Simulation summary

Within EAM (force field), the (001) surface of AgAl3 in C2/m (9.9 Å film) is found to have a surface energy σ of 1.08 J/m^2.
Neutral C in an interstitial position (C_i) in trigonal NbS3SeTa in P3m1, #156 (24 atoms/cell) was studied in rev-vdW-DF2 (remark: doubtful), where its average DOS within approximately ±0.4 eV of the Fermi level equals 0.544 states/eV per atom.
A neutral B vacancy (VB) in calcite-type gallium borate (40 atoms/cell) was studied in PBE, where its total magnetization of the cell equals 3 μB and its largest local magnetic moment (spin contribution) equals 0.883 μB.
trigonal CdMgO3Zn in P3m1, #156 was studied in HSE06@PBE, where its theoretical maximum bandgap in the neighbourhood of the Fermi energy equals 1.909 eV and its theoretical E_LUMO − E_HOMO equals 1.909 eV.
NiAs-type platinum monobismuthide was studied in r2SCAN, where its average DOS within approximately ±0.4 eV of the Fermi level equals 0.463 states/eV per atom.
Within HSE06@PBE, trigonal Ge2Se2SnTe(11-20) in P3m1, #156 (4.2 Å thick) is found to have a theoretical energy gap of 1.54 eV.
rhombohedral C2NbTi(10-10) in R-3m, #166 (3.6 Å thick) was studied in PET-OMAD-S (machine-learned potential), where its surface energy σ equals 3.06 J/m^2.
orthorhombic S5Ta2(010) in Pmmn, #59 (7.3 Å thick) was studied in PBEsol, where its conduction band minimum below the vacuum level equals 5.35 eV.
ZnSiN2 in R-3m was studied in PBEsol, where its theoretical energy gap equals 2.29 eV.
Within PBE, hexagonal C2MoSi in P6_3mc, #186 is found to have an average DOS within approximately ±0.4 eV of the Fermi level of 0.447 states/eV per atom.
layered hexagonal aluminum nitride(10-10) (8.6 Å thick) was studied in PBE, where its mean nearest-neighbor separation equals 1.891 Å, its z_max − z_min of the slab's atomic positions equals 6.747 Å and its min. internuclear distance equals 1.870 Å.
As measured, Au (fcc, Fm-3m) has a work function of 5.37 eV ((110) face). body-centered cubic gold(110) (4.6 Å thick) was studied in PBEsol, where its workfunction equals 5.47 eV.
tetragonal Ba2IrO4(001) in I4/mmm, #139 (19.6 Å thick) was studied in LDA, where its workfunction equals 2.37 eV.
The (010) surface of ZrTiSi4 in Amm2 (7.2 Å film) was studied in PBEsol (remark: doubtful: it includes the strain energy of another functional's geometry), where its surface energy σ equals 2.22 J/m^2.
Ge substituting for Bi (site 3 of 4) in Bi4Se3Te3 in Cm (1 in 12) was studied in HSE06 (remark: doubtful), where its total magnetization of the cell equals 0.500 μB and its largest local magnetic moment (spin contribution) equals 0.067 μB.
A neutral native W interstitial (W_i) in hexagonal NbS4W in P-6m2, #187 (24-atom host supercell, chemical potentials taken from the elemental phases) was studied in MACE-MPA-0 (machine-learned potential) (remark: doubtful: it includes the strain energy of another functional's geometry), where its defect formation enthalpy ΔH_f equals 1.19 eV.
In the lab, SnS2 (P-3m1) shows an electron affinity of 4.16 eV (single crystal, 300 K, slight surface contamination, possible band bending, XPS and IPES). An atomically thin sheet of berndtite (tin disulfide) in P-3m1, #164 (2L) was studied in PBE+D3(BJ), where its conduction band minimum below the vacuum level equals 5.20 eV.
tetragonal BaO6SrTiZr in I-4, #82 was studied in MACE-MPA-0 (machine-learned potential), where its volume per atom equals 13.8 Å^3/atom.
Within PBE, a W-for-Nb substitution (WNb) in rhombohedral AsLi2NbO6 in R3, #146 (1 in every 4 substituted) (remark: doubtful: the moment doesn't fit the electron count, so bands are partly filled on this k-mesh) is found to have a total magnetization of the cell of 0.852 μB and a largest local magnetic moment (spin contribution) of 0.185 μB.
Within r2SCAN, monoclinic Ge9Si2Sn in Cm, #8 is found to have an enthalpy of mixing ΔH_mix from the Cm end members Ge3Si and Ge3Sn of 11.07 meV per atom.
Within RPBE, tetragonal thallium indium diselenide in I4/mcm, #140 is found to have a reciprocal of the direction-averaged inverse hole effective mass of 0.569 m_0.
Within PBEsol, trigonal AlGa3Sb4(11-20) in P3m1, #156 (8.6 Å thick) is found to have a surface energy σ of 0.50 J/m^2.
Within r2SCAN, a slab model of the (100) surface of Ge2NiPd (slab thickness of about 9 Å, surface indexed in the ordered cell) is found to have a workfunction of 4.70 eV.
Within r2SCAN, GeBiSbTe4 in C2/m is found to have a mean nearest-neighbour (NN) distance of germanium for a coordination number of 6 of 2.970 Å.
Within PBEsol, a neutral Ta vacancy (VTa) in rhombohedral Li2NbO6Ta in R3, #146 (40 atoms/cell) is found to have a total magnetization of the cell of 5 μB and a largest local magnetic moment (spin contribution) of 0.820 μB.
In experiments on TiN (Fm-3m), the work function is 3.74 eV. The (110) surface of rock-salt TiN in Fm-3m (10.4 Å film) was studied in PBEsol, where its workfunction equals 3.21 eV.
monoclinic Ge3Sn(110) in C2/m, #12 (4.0-Å-thick slab passivated with hydrogen) was studied in r2SCAN, where its theoretical direct band gap equals 2.488 eV.
beta1-AlCu3 was studied in PBE, where its volume per atom equals 12.5 Å^3/atom.
zircon-type scandium phosphate(110) (4.7 Å thick) was studied in r2SCAN, where its conduction band minimum below the vacuum level equals 3.67 eV.
Within SevenNet-0 (machine-learned potential), a neutral Cu vacancy (VCu) (site 1 of 2) in orthorhombic cuprous oxide in Cmme, #67 (+2.4% biaxial (110) strain, 24-atom supercell, O-rich conditions) is found to have a defect formation enthalpy ΔH_f of -0.29 eV.
A slab model of the (110) surface of zirconium silicate (thickness of about 9 Å, with substitution of the outermost O by Se) was studied in LDA, where its conduction band minimum below the vacuum level equals 4.41 eV.
Within r2SCAN, tetragonal O4SnZr in I4_1/a, #88 is found to have a ΔE_f of -2.73 eV per atom.